{"formula": "CaPb3Ga4O10", "sg": "P1", "xc": "DFT (r2SCAN)", "mean electron mass [electron masses]": 0.43}
{"formula": "W3Rh5", "sg": "Amm2", "xc": "hybrid DFT (HSE06)", "volume [Å³ per atom]": 14.2}
{"formula": "Zr₄LiCu intermetallic", "sg": "Cmmm", "xc": "DFT (r2SCAN)", "energy of formation [eV per atom]": 0.00}
{"formula": "Zn₃S₂Se", "sg": "I4̄m2", "case": "-1.5% biaxial strain in the (100) plane, other dimensions held", "xc": "mBJ", "theoretical band gap [eV]": 3.35}
{"formula": "K2Li2HfTe4", "sg": "C222", "xc": "DFT (r2SCAN)", "hole mass (harmonic mean over directions) [m_e]": 0.675}
{"formula": "Mg₂ZnO₃ (magnesium zinc oxide)", "sg": "I4/mmm", "case": "+0.8% uniaxial strain along [001]", "xc": "DFT (PBEsol)", "volume [Å³ per atom]": 9.5}
{"formula": "Cd₄SSe₃", "sg": "Pm", "xc": "hybrid DFT (HSE06)", "lattice constant a [Å]": 7.010, "lattice constant b [Å]": 4.301, "lattice constant c [Å]": 7.454, "density [g/cm³]": 5.310, "mean distance to the nearest neighbour [Å]": 2.605, "β of the conventional cell [°]": 90.02}
{"formula": "Hg₂STe", "sg": "R3m", "xc": "AM05", "density of states within about 0.2 eV of the Fermi level [states/eV per atom]": 0.044}
{"formula": "Pt2GeO6", "sg": "C2/m", "xc": "LDA+U", "hole mass (harmonic mean over directions) [m_e]": 1.877}
{"formula": "Y₃Au₂Ga intermetallic", "sg": "P4/mmm", "xc": "MACE-MPA-0 (machine-learned potential)", "shear modulus (Hill average) [GPa]": 32.42, "Young's modulus (Hill average) [GPa]": 85.57, "elastic constant C11 [GPa]": 119.2, "elastic constant C12 [GPa]": 57.95, "elastic constant C13 [GPa]": 61.61, "elastic constant C33 [GPa]": 111.7}
{"formula": "paratellurite (TeO₂)", "xc": "DFT (r2SCAN)", "lowest optical phonon at the zone centre (negative if imaginary) [cm⁻¹]": 56.13, "mean electronic relative permittivity": 5.007, "long-wavelength refractive index (mean over directions)": 2.238, "birefringence (extraordinary less ordinary index)": 0.142, "observed": "electronic permittivity = 5.38 (alpha, tetragonal paratellurite, single crystal, along c, 300 K, FT-IR reflectance), refractive index = 2.26 (at 633 nm), size of the birefringence = 0.16 (paratellurite, single crystal, at 589 nm)"}
{"formula": "RaMgAsH", "sg": "P3m1", "xc": "DFT (PBEsol)", "volume [Å³ per atom]": 23.0}
{"formula": "ReNi₅ intermetallic", "sg": "P6̄2m", "xc": "DFT (r2SCAN)", "lowest optical phonon at the zone centre (negative if imaginary) [cm⁻¹]": 139.9}
{"formula": "ZrHf₃C₄ (zirconium hafnium carbide)", "sg": "Pmmm", "xc": "PET-OMat-S (machine-learned potential)", "volume [Å³ per atom]": 12.7}
{"formula": "Nb₂NiRh₃Al₆ intermetallic", "sg": "I4mm", "xc": "DFT (r2SCAN)", "energy of formation [eV per atom]": -0.80}
{"formula": "Mg₂Cd₂HgTe₅ (magnesium cadmium mercury telluride)", "sg": "R3m", "xc": "GW (G0W0@r²SCAN)", "theoretical band gap [eV]": 1.41}
{"formula": "RbNaTeCl6", "sg": "P312", "case": "-1.2% uniaxial strain along [1-100]", "xc": "DFT (PBEsol)", "theoretical smallest direct gap [eV]": 3.186}
{"formula": "1T-HfSe2", "sg": "P-3m1", "case": "-3.6% biaxial strain in the (0001) plane, other dimensions held", "xc": "r²SCAN0", "theoretical smallest direct gap [eV]": 2.800, "observed": "unstrained HfSe2 (1T, P-3m1): smallest direct gap = 2.02 eV (reflectivity)"}
{"formula": "Li₂BaSrSb₂ (lithium barium strontium antimonide)", "sg": "P3̄m1", "case": "on the lattice of Li2BaCaSb2", "xc": "AM05", "lowest optical phonon at the zone centre (negative if imaginary) [cm⁻¹]": 68.51}
{"formula": "CuCd₂GaTe₄ (copper cadmium gallium telluride)", "sg": "I4̄", "xc": "HSE12s", "volume [Å³ per atom]": 31.3}
{"formula": "MoRuNiAl intermetallic", "sg": "F4̄3m", "xc": "hybrid DFT (HSE06)", "remark": "doubtful", "volume [Å³ per atom]": 13.6}
{"formula": "Fe2P-type Pd₂Ge", "case": "+1% biaxial strain in the (0001) plane", "xc": "HISS", "theoretical band gap [eV]": 0.00}
{"formula": "TaNi", "sg": "P4/nmm", "case": "+0.75% biaxial strain in the (001) plane", "xc": "hybrid DFT (HSE06)", "theoretical band gap [eV]": 0.00}
{"formula": "LiGaSeS", "sg": "I2₁2₁2₁", "case": "+1.5% biaxial strain in the (001) plane", "xc": "CHGNet 0.3.0 (machine-learned potential)", "remark": "without LO-TO splitting", "top optical phonon [cm⁻¹]": 266}